{"formula": "AuCdSn2", "sg": "P-3m1", "case": "(10-10) plane strained biaxially by -1.5%", "xc": "PET-OMat-S (machine-learned potential)", "volume [Å³ per atom]": 26}
{"formula": "Ta3TiC4", "sg": "Pmmm", "case": "-1.5% axial strain in the [010] direction", "xc": "DFT-PBE", "volume [Å³ per atom]": 11}
{"formula": "IrSbS", "sg": "Pmn2_1", "observed": "IrSbS (Pca21): volume = 18.23 Å³/atom (diffraction)", "xc": "DFT-PBE", "volume [Å³ per atom]": 20}
{"formula": "SrTiO3", "sg": "Amm2", "observed": "SrTiO3 (Pm-3m): volume = 11.91 Å³/atom (diffraction)", "xc": "DFT-PBEsol", "volume [Å³ per atom]": 12}
{"formula": "ScAl3N4", "sg": "Pm-3m", "xc": "DFT-PBE", "volume [Å³ per atom]": 9}
{"formula": "Gd3CeO4", "sg": "Amm2", "case": "at 5 GPa", "xc": "DFT-PBE", "volume [Å³ per atom]": 19}
{"formula": "In6Sb5N", "sg": "P31m", "xc": "DFT-r2SCAN", "volume [Å³ per atom]": 31}
{"formula": "alpha-quartz SiO2", "sg": "P3_221", "observed": "volume = 13.03 Å³/atom (diffraction)", "xc": "DFT-PBE", "volume [Å³ per atom]": 13}